Computed values

MS1 run on BaC2Co2 (space group I4/mmm) finished: E_form = 0.10 eV/atom
LDA run on BaPtZn (space group P-6m2) finished: E_form = -0.63 eV/atom
PBEsol run on LaCu4In (space group Cmmm) finished: E_form = -0.20 eV/atom
SOGGA run on O4TaY (space group Cmc21) (remark: doubtful: it includes the strain energy of another functional's geometry) finished: E_form = -3.21 eV/atom [experiment: O4TaY (M' monoclinic, P2/c): formation enthalpy -2067 kJ/mol, or -3.571 eV/atom (powder, 298 K, oxide melt solution calorimetry with literature oxide enthalpies)]